First-principles data

HSE06 run on alpha-arsenic telluride (C2/m) finished: calculated minimum direct band gap = 0.88 eV; vs expt.: band gap = 1.0 eV (monoclinic, 0 K)
HSE06 run on Zn2Ge3O8 (C2/m) finished: calculated minimum direct band gap = 4.43 eV, bandgap calculated with spin–orbit coupling (SOC) = 4.16 eV
HSE06 run on CaZnO2 (Pmc21) finished: calculated minimum direct band gap = 3.59 eV, ρ = 3.95 g/cm^3, formation energy with respect to competing phases = 92 meV atom⁻¹
HSE06 run on barium cerate (Pm-3m) finished: calculated minimum direct band gap = 4.54 eV, ρ = 6.24 g/cm^3, formation energy with respect to competing phases = 44 meV atom⁻¹; vs expt.: BaCeO3 (Pnma): optical gap = 4.1 eV (at an unstated temperature, by optical absorption spectroscopy); BaCeO3 (tetragonal perovskite): density = 6.363 g/cm³ (theoretical density)